ThCr2Si2-type BaRu2As2 (I4/mmm), neutral Ba interstitial, 25-atom cell, from the pure elements
functional: PBE
E_f: 3.95 eV

Hg8S3Se3Te2 (P3m1), neutral Hg-site vacancy (V_Hg) (site 8 of 8), calculated in a cell of 48 atoms
functional: LDA
calculated electronic gap between occupied and empty levels: 0.000 eV

Li2ZnCl4 (I4_1/amd), Te incorporated on the Cl sublattice (Te_Cl), substitution level 1/16
functional: optB88-vdW
remark: doubtful
calculated maximum bandgap in the neighbourhood of the Fermi energy: 1.978 eV

BaSrF2Cl2 (Imma)
functional: PBE
hole effective mass m_h* harmonically averaged over directions: 1.533 m0
G_VRH: 18.16 GPa
Young's modulus (Voigt–Reuss–Hill average): 47.61 GPa
highest zone-center phonon frequency of the computed cell: 296.4 1/cm
enthalpy of mixing ΔH_mix from the P4/nmm end members BaFCl and SrFCl: 11.59 meV/atom
Poisson's ratio (Voigt–Reuss–Hill average): 0.311

PbSi3C3Sn, neutral C vacancy (site 1 of 3) in a sheet, 32-atom cell
functional: PBEsol
distance between the outermost atomic planes: 10.75 angstrom
mean radial displacement of the defect's first coordination shell (positive outward): 0.112 angstrom
maximum change in position of a host atom: 0.207 angstrom

Ge2P2Te (P-3m1), sheet, 1-layer slab
functional: PBE+D3(BJ)
cleavage energy: 0.65 J/m2

CsNiCl3 (P6_3/mmc)
functional: PBE
mass density: 3.505 g/cm³
mean nearest-neighbour distance: 2.673 angstrom
lattice constant a: 7.363 angstrom
unit-cell parameter c: 6.013 angstrom
average nearest-neighbor distance around Cs (CN = 12): 3.754 angstrom
experiment: a = 7.18, c = 5.93 Å (smaller two-molecule cell, electron diffraction)

marcasite-type RuSb2 (Pnnm)
functional: r2SCAN
formation energy from the elements: -0.29 eV per atom
experiment: formation enthalpy = -50.4 kJ/mol (give or take 0.016, by direct synthesis calorimetry)

(11-20)-oriented ordered Mg0.5Zn0.5Se surface (P3m1), film 10.2 angstroms in thickness
functional: PBE
remark: doubtful: it includes the strain energy of another functional's geometry
E_surf: 0.32 J/m2

Mg2CdZnO4 (P3m1), (11-20) surface, 8.4 Å film
functional: PBE
ionization potential: 5.66 eV

TiPdSi2 (Pmn21)
functional: PBEsol
density of states within about 0.2 eV of the Fermi energy: 0.417 states/eV per atom

ordered InSb0.75As0.25 (P-43m)
functional: PBE
remark: doubtful
highest zone-center phonon frequency of the computed cell: 178.4 1/cm